Computed values

Formula & Symmetry & System & Theory & Remark & Result & experimental value \\
\hline
rhombohedral ferric sulfide & R$\bar{3}$c & - & PBEsol & doubtful & density of states within about 0.2 eV of the Fermi energy 0.367 states/eV per atom & - \\
rhombohedral cadmium titanium tin oxide (CdTi$_2$SnO$_6$) & R3 & - & PET-OMat-S (machine-learned potential) & - & volume 13 Å3/atom & - \\
HfAlC2 & R-3m & - & PBEsol & - & density of states within about 0.2 eV of the Fermi energy 0.532 states/eV per atom; average Fermi velocity 4.618 10⁵ m/s & - \\
orthorhombic sodium fluoroborate & - & +2% biaxial strain in the (001) plane & PET-OMat-S (machine-learned potential) & - & volume 13 Å3/atom & unstrained NaBF4 (Cmcm): volume = 12.11 Å³/atom (diffraction) \\
trigonal tantalum niobium phosphide (TaNbP$_2$) & P$\bar{3}$m1 & - & SevenNet-0 (machine-learned potential) & - & B$_0$ 167 GPa & - \\
trigonal V$_3$S$_4$Se$_2$ & P$\bar{3}$m1 & - & LDA & - & electronic DOS g(E$_F$) 0.863 states/eV per atom; spin polarization ratio near the Fermi energy 9.00 %; largest local spin magnetic moment μ$_{spin}$ 0.377 μ_B & - \\
alpha-molybdenum monoboride & - & - & TPSS & doubtful: the average over energy may be far from the value at the Fermi level itself, and can even change the other way & density of states within about 0.2 eV of the Fermi energy 0.321 states/eV per atom & - \\
TaNbC2 & P4/mmm & - & WC & without LO-TO splitting & highest-frequency Γ mode without LO–TO splitting 623 1/cm & - \\
cubic platinum palladium silicide (PtPdSi) & F$\bar{4}$3m & +1.5% uniaxial strain along [001] & LDA & - & volume 15 Å3/atom & - \\
orthorhombic CoPtGeSi & Pmn2$_1$ & on the lattice of CoNiGeSi & PBE & - & density of states within about 0.2 eV of the Fermi energy 0.235 states/eV per atom & - \\
orthorhombic lithium bismuth zirconium oxide (LiBiZr$_2$O$_6$) & Pmm2 & - & PBEsol & - & ΔE$_f$ -2.6 eV/atom & - \\
Al2O2Se & I4/mmm & - & r²SCAN & - & density of states within about 0.2 eV of the Fermi energy 0.131 states/eV per atom & - \\